CeAgSb₂ [No. 129]; r2SCAN+rVV10; resistivity times mean free path along worst axis: 141 ×10⁻¹⁶ Ω m²
VFeCoSi [F-43m]; r2SCAN+SOC; orbital moments (spins along a, V): 0.006 μB; orbital moments (spins along a, Fe): -0.003 μB; orbital moments (spins along a, Co): 0.026 μB
copper(II) oxysulfate [No. 58]; HSE; sizes of the largest moments within atomic spheres (Cu): 0.69 μB [experiment: Cu2O(SO4) (monoclinic dolerophanite, C2/m): ordered moment 0.86 μB (for Cu, 1.5 K, neutron powder diffraction)]
NiRhSn₂ [No. 58]; r²SCAN; plasma frequency: 5.72 eV; rms Fermi velocity: 7.22 ×10⁵ m/s; resistivity times mean free path: 11.3 ×10⁻¹⁶ Ω m²; lowest plasma frequency: 4.12 eV; highest plasma frequency: 6.50 eV; resistivity times mean free path along best axis: 9.03 ×10⁻¹⁶ Ω m²
Sc₃ZrP₄ [No. 65]; r²SCAN; permittivity at 633 nm (ε1): 9.0; permittivity at 633 nm (ε2): 10
(VO)₃(AsO₄)₂·2H₂O [No. 2]; r2SCAN+U; shear modulus: 49.9 GPa; Young's modulus: 124 GPa; Poisson ratio: 0.24; density: 3.66 g/cm³; hydrostatic bulk modulus: 74.2 GPa; universal anisotropy index: 0.71
Sc₂Mo₄Ga₃C₃ [No. 15]; r²SCAN; resistivity times mean free path along worst axis: 29.1 ×10⁻¹⁶ Ω m²
PbNb2O6 [R3]; r2SCAN shifted to the HSE06 gap; onset of direct absorption at 1 per μm: 4.44 eV; calculated onset above band gap: 0.36 eV; onset of direct absorption at 10 per μm: 4.90 eV; direct absorption at 589 nm: 0.00 per μm; efficiency of an ideal solar cell 0.5 μm thick by direct absorption: 0.0 %